{"compound": "ZnNi2RhSc4", "space_group": "#166", "method": "r2SCAN-L", "density of states within about 0.2 eV of the Fermi energy [states/eV per atom]": 0.640}
{"compound": "CS2", "space_group": "Pbcn", "method": "PBEsol+D3", "remark": "doubtful", "electron band mass [mₑ]": 1.70}
{"compound": "Ir6WTi", "space_group": "#187", "method": "SevenNet-0 (machine-learned potential)", "volume per atom [Å³/atom]": 14.7}
{"compound": "tantalum digermanide", "space_group": "#139", "method": "HSE", "density of states within about 0.2 eV of the Fermi energy [states/eV per atom]": 0.223, "mean Fermi speed [10⁵ m/s]": 9.738, "Hill shear modulus [GPa]": 140.6, "isotropic Young's modulus in the Voigt–Reuss–Hill (VRH) scheme [GPa]": 329.3, "ΔE relative to P6222 [meV atom⁻¹]": 57.96, "Hill-averaged Poisson ratio": 0.171}
{"compound": "1T-palladium diselenide", "space_group": "#164", "system": "+1.2% axial strain in the [0001] direction", "expt.": "unstrained PdSe2 (Pbca): volume 21.20 Å³/atom (diffraction)", "method": "HSE", "volume per atom [Å³/atom]": 20.4}
{"compound": "Al3InSbAs3", "space_group": "#156", "system": "cell parameters taken from GaAl3SbAs3", "method": "HSE", "theoretical band gap E_g [eV]": 1.21}
{"compound": "Cs3NaTe4", "space_group": "Immm", "method": "B1WC", "theoretical band gap E_g [eV]": 1.18}
{"compound": "rock salt zirconium monosulfide", "method": "HSE", "remark": "doubtful", "density of states within about 0.2 eV of the Fermi energy [states/eV per atom]": 0.560}
{"compound": "MgPd4Ag4", "space_group": "I4/mmm", "system": "-1.5% biaxial strain in the (110) plane", "method": "MACE-MPA-0 (machine-learned potential)", "strain energy [meV atom⁻¹]": 2.630, "average of the two in-plane principal stresses (tension taken as positive) [GPa]": -1.767}
{"compound": "TiNb2PtCu6", "space_group": "P4mm", "method": "r²SCAN", "formation energy from the elements [eV per atom]": -0.08}
{"compound": "Cr2Sr2O5", "space_group": "#47", "system": "spin-paired calculation", "method": "DFT-LDA", "volume per atom [Å³/atom]": 11.5}
{"compound": "NiLaO6I", "space_group": "#149", "method": "GGA-PBEsol", "volume per atom [Å³/atom]": 13.3}
{"compound": "CrCo5", "space_group": "P4/mmm", "method": "GGA-PBEsol", "density of states within about 0.2 eV of the Fermi energy [states/eV per atom]": 1.340, "spin polarization near the Fermi level [%]": -34.52, "largest on-site spin moment [μ_B]": 1.592}
{"compound": "Zn2Pt2La", "space_group": "#139", "method": "GGA-PBEsol", "wavenumber of the lowest-lying optical phonon at the Brillouin zone centre (negative if imaginary) [cm⁻¹]": 70.36}
{"compound": "C10H24Cu2N4O8", "space_group": "#2", "system": "at 8 GPa", "method": "MVS", "remark": "not the ground state", "magnetic moment [μB per atom]": 0.00}
{"compound": "ZrLaNO2", "space_group": "#51", "method": "MACE-MPA-0 (machine-learned potential)", "remark": "without LO-TO splitting", "top zone-centre optical mode [cm⁻¹]": 879}